DFT results

PbSn2Co3Th3 (Amm2, No. 38); DFT-PBEsol; calculated electronic band gap 0.00 eV
Ni6Pt3Fe2Mn (Pmm2, No. 25), Li atom occupying a Ni lattice site (Li_Ni) (site 1 of 6), 8.33% Li-doped; RPBE; electronic density of states near the Fermi level (within about 0.4 eV) 0.783 states/eV per atom; degree of spin polarisation around EF -30.40 %; net spin magnetization integrated over the cell 27.97 μ_B; maximum spin magnetic moment on a single atom 3.490 μ_B
beta-GaSe (P63/mmc), sheet, 2 layers; PBE+D4; calculated electronic band gap 1.47 eV; vs experimental value: GaSe (P63/mmc): optical gap 3.3 eV (nanostructure, 1 layer, cathodoluminescence)
AgAl3 (Pm-3m, No. 221); DFT-PBE; mean atomic volume 17.0 Å^3/atom
NbP (I41md, No. 109), (110) slab, 8.2-Å-thick slab; WC (remark: doubtful: it includes the strain energy of another functional's geometry); surface energy 2.45 J/m^2
GaIn2AsSb2 (Imm2, No. 44); DFT (r2SCAN); mean atomic volume 30.7 Å^3/atom
HfZrTiN3 (Imm2), (010) surface, 4.4 Å film; DFT-PBEsol; work function 2.67 eV
beta-Si3N4, (0001) slab, 7.3-Å-thick slab; PBE+D3(BJ); calculated electronic band gap 1.84 eV; vs experimental value: bulk Si3N4 (amorphous): band gap 4.8 eV (photoelectron spectroscopy)
GaTe (R3m, No. 160); r2SCAN+D3(BJ); mean atomic volume 30.4 Å^3/atom; vs experimental value: GaTe (C2/m): volume 29.94 Å³/atom (diffraction)
PdCoSi2 (P21, No. 4); PET-OMat-S (machine-learned potential); shear modulus (VRH average) 52.56 GPa; VRH-averaged elastic modulus E 143.9 GPa; Poisson's ratio νH in the Hill approximation 0.368; polycrystalline P-wave velocity 5.878 km s⁻¹; speed of sound (shear waves, polycrystal) 2.682 km s⁻¹; Debye temperature (elastic) 386.9 K
Sn2GeSeTe2 (P3m1), neutral Sn vacancy (next to 6 Te), 24-atom cell, from the pure elements; DFT (LDA) (remark: doubtful); energy of formation 0.83 eV
Ge4SeS3, sheet; PET-OMAD-S (machine-learned potential); formation enthalpy -0.22 eV per atom